| formula | symmetry | measured | method | calculated lowest direct energy gap with spin–orbit effects [eV] |
|---|---|---|---|---|
| IrPSeS3 | C2/m | - | r²SCAN+rVV10 | 1.64 |
| Co3InSnS2 | R-3m | - | r2SCAN | 0.48 |
| CuHgSeBr | Pmma, orthorhombic | - | r²SCAN+rVV10 | 0.88 |
| AgIn5Te8 | P-42m, tetragonal | AgIn5Te8 (alloy, I-42m): band gap = 0.99 eV (UV-vis absorption) | r²SCAN+rVV10 | 0.55 |
| TlPbI2Cl | Cmcm, orthorhombic | - | r²SCAN+rVV10 | 1.89 |
| Ba4HfO6 | R-3c, rhombohedral | - | r2SCAN | 3.51 |
| ordered Mg0.5Cd0.5Te | R3m, rhombohedral | - | r²SCAN+rVV10 | 1.59 |
| Bi(HSeO3)(SeO3) | Cc, monoclinic | - | r²SCAN+rVV10 | 3.84 |